Calculated properties

1. (100) Si$_{2}$Sn surface (space group C2/m), 18.5-Å-thick slab passivated with hydrogen: SCAN electron affinity 3.88 eV
2. (11$\bar{2}$0) NOTi$_{2}$ surface (space group R$\bar{3}$m), 6.0 Å thick film: GGA-PBE D(E) averaged from about 0.2 eV below to about 0.2 eV above E$_{F}$ 0.829 states/eV per atom
3. LaCuSb2 (space group P4/nmm): PBE+D3 atomic volume 24.8 Å³ per atom
4. PtAs2 (space group Pa-3), Co substituting for Pt, 1 in 8: r2SCAN+rVV10 (remark: doubtful: it includes the strain energy of another functional's geometry) substitutional energy 1.33 eV
5. AgAlF$_{5}$K (space group Pmmm): GGA-PBEsol (remark: doubtful) hole effective mass (harmonic mean over directions) 4.870 m_e
6. (100) NiPdSi$_{2}$ surface (space group Pmn2$_{1}$), 8.5 Å thick film: GGA-PBE D(E) averaged from about 0.2 eV below to about 0.2 eV above E$_{F}$ 0.419 states/eV per atom
7. In5P3Bi2 (space group I-4m2): r²SCAN (remark: doubtful) D(E) averaged from about 0.2 eV below to about 0.2 eV above E$_{F}$ 0.018 states/eV per atom
8. AlGaSb$_{2}$ (space group Cm): PET-MAD-S 1.6 (machine-learned potential) enthalpy of formation 0.07 eV/atom
9. orthorhombic NiGe (space group Pnma), (100) surface, 5.3 Å film: LDA D(E) averaged from about 0.2 eV below to about 0.2 eV above E$_{F}$ 0.526 states/eV per atom
10. MoO$_{3}$-II (space group P2$_{1}$/m), two-dimensional (2D) nanosheet, number of layers: 1: r²SCAN E$_{vac}$ − E$_{VBM}$ 8.86 eV [measured: MoO3 (Pnma): ionisation energy 9.5 eV]
11. RuO2 (space group P42/mnm): GGA-PBE D(E) averaged from about 0.4 eV below to about 0.4 eV above E$_{F}$ 0.640 states/eV per atom
12. Al$_{2}$NbRu$_{4}$Ti (space group R$\bar{3}$m), zinc at the aluminum position (Zn$_\text{Al}$), dopant: Zn, 25%: r²SCAN (remark: doubtful) D(E) averaged from about 0.4 eV below to about 0.4 eV above E$_{F}$ 0.559 states/eV per atom
13. Al$_{2}$As$_{5}$Ga$_{2}$In (space group Cm): AM05 hole effective mass (harmonic mean over directions) 0.096 m_e
14. FeSi-type RuSi (space group P213): GGA-PBEsol calculated max. energy gap near E$_{F}$ 0.240 eV, calculated E$_{LUMO}$ − E$_{HOMO}$ 0.240 eV [measured: band gap 0.26 eV (electrical transport)]
15. Cu, (110)-oriented slab, thickness of about 10 Å, with substitution of the outermost Cu by Rh: LDA D(E) averaged from about 0.2 eV below to about 0.2 eV above E$_{F}$ 0.890 states/eV per atom
16. MoSe$_{2}$, phosphorus at the selenium position (P$_\text{Se}$) in a sheet, dopant: P, 12.5%: GGA-PBEsol (remark: doubtful: the moment doesn't fit the electron count, so bands are partly filled on this k-mesh) total magnetization of the cell 0.875 Bohr magnetons, largest single-site spin moment (m$_{max}$) 0.162 Bohr magnetons
17. cubic AgBiBr$_{6}$Cs$_{2}$: GGA-PBEsol direction-averaged optical dielectric constant 5.475, static refractive index n(0) averaged over directions 2.340, birefringence (n$_{e}$ − n$_{o}$) 0.000
18. SnGe3 (space group P-3m1): r2SCAN+D3(BJ)-ATM (remark: doubtful: it includes the strain energy of another functional's geometry) enthalpy of formation 0.06 eV/atom
19. CHf$_{3}$N$_{5}$Zr$_{3}$ (space group P2/m), neutral vacancy on the zirconium sublattice (V$_\text{Zr}$) (next to 6 N), 24-atom supercell, elemental reference states: GGA-PBE (remark: doubtful: it includes the strain energy of another functional's geometry) defect formation enthalpy ΔH$_{f}$ 2.50 eV
20. GeN$_{8}$Si$_{4}$Sn (space group Pm), neutral vacancy on the nitrogen sublattice (V$_\text{N}$) (site 1 of 8), calculated in a cell of 28 atoms: GGA-PBE average outward breathing displacement of the defect's nearest neighbours -0.105 Å, maximum host-atom displacement Δr$_{max}$ 0.605 Å
21. Co$_{2}$Nb (space group R$\bar{3}$m), nickel at the cobalt position (Ni$_\text{Co}$) (site 2 of 2), +0.5% equibiaxial strain parallel to (111), Ni doping level 25%: GGA-PBEsol D(E) averaged from about 0.4 eV below to about 0.4 eV above E$_{F}$ 1.493 states/eV per atom
22. (010) Al$_{4}$AsPSb$_{2}$ surface (space group Cm), 10.4 Å thick film: GGA-PBEsol γ$_{surf}$ 0.63 J/m2
23. LaScAs2O8 (space group I-4m2): GGA-PBE direction-averaged optical dielectric constant 3.938, static refractive index n(0) averaged over directions 1.984, birefringence (n$_{e}$ − n$_{o}$) 0.169
24. (010) Mo$_{2}$NbTa$_{2}$W surface (space group Cmm2), 4.6 Å thick film: r2SCAN+D3(BJ) work function φ 4.64 eV